Calculated properties

When C15 V₂Zr (Fd-3m) is calculated with DFT-PBE, the N(E) within ~0.2 eV of EF is 1.876 states/eV per atom. When tetragonal Au₂Zr (I4/mmm) (in the unit cell of TiAu₂) is calculated with DFT (r2SCAN), the N(E) within ~0.2 eV of EF is 0.446 states/eV per atom and the average Fermi velocity is 2.601 10⁵ m/s. When monoclinic CoFe₃B₄ (Pm) (+2% strain along [001], no Poisson relaxation) is calculated with DFT (r2SCAN), the N(E) within ~0.2 eV of EF is 0.574 states/eV per atom, the spin polarization around the Fermi energy is -25.90 %, the largest local magnetic moment (spin contribution) is 2.148 Bohr magnetons, the total energy per atom referenced to zero strain is 3.701 meV/atom and the uniaxial normal stress (compression negative) is 7.464 GPa. We ran DFT-PBEsol on tetragonal ZnCd₂N₂ (I4/mmm) (uniaxial strain ε = -0.75% along [110]) and found that its N(E) within ~0.2 eV of EF is 0.096 states/eV per atom, its total energy per atom referenced to zero strain is 0.203 meV/atom and its uniaxial normal stress (compression negative) is -0.582 GPa. When trigonal Co₃NiSiPb (P3m1) (-1.5% strain along [0001], no Poisson relaxation) is calculated with r²SCAN+rVV10, the N(E) within ~0.2 eV of EF is 0.691 states/eV per atom, the spin polarization around the Fermi energy is -54.77 % and the largest local magnetic moment (spin contribution) is 1.352 Bohr magnetons. We ran DFT-PBE on cubic MnS (Fm-3m) (remark: not the ground state) and found that its N(E) within ~0.2 eV of EF is 0.596 states/eV per atom, its average Fermi velocity is 5.770 10⁵ m/s, its spin polarization around the Fermi energy is -18.54 % and its largest local magnetic moment (spin contribution) is 3.820 Bohr magnetons. In the lab, MnS (Fm-3m) shows an ordered moment of 5 μB (α, for Mn, low temperature, neutron diffraction). When Ru2CuNi (Pmmm) (+3% biaxial strain in the (001) plane, other dimensions held) is calculated with PW91, the N(E) within ~0.2 eV of EF is 1.252 states/eV per atom and the average Fermi velocity is 3.157 10⁵ m/s. When orthorhombic Sn₄Pt (Ccce) (uniaxial strain ε = -1.5% along [001]) is calculated with MS2, the N(E) within ~0.2 eV of EF is 0.341 states/eV per atom. When cubic NbN (Fm-3m) is calculated with revPBE (remark: doubtful), the N(E) within ~0.2 eV of EF is 0.451 states/eV per atom. We ran AM05 on monoclinic NiRuGe₂ (P2₁) (remark: doubtful) and found that its N(E) within ~0.2 eV of EF is 0.212 states/eV per atom. When rhombohedral Al₄AgNi₂Ru (R-3m) ((0001) biaxial strain, ε = +3.6%) is calculated with DFT-PBE, the N(E) within ~0.2 eV of EF is 0.334 states/eV per atom, the total energy per atom referenced to zero strain is 29.88 meV/atom and the mean in-plane normal stress in the tension-positive convention is 9.519 GPa. We ran DFT (LDA) on double perovskite MoMnBa₂O₆ and found that its N(E) within ~0.2 eV of EF is 0.285 states/eV per atom, its spin polarization around the Fermi energy is 19.86 % and its largest local magnetic moment (spin contribution) is 4.067 Bohr magnetons. Experiment gives MoMnBa2O6 (Fm-3m) an ordered moment of 4.04 μB (cubic rock-salt-ordered double perovskite, powder, for Mn, neutron diffraction).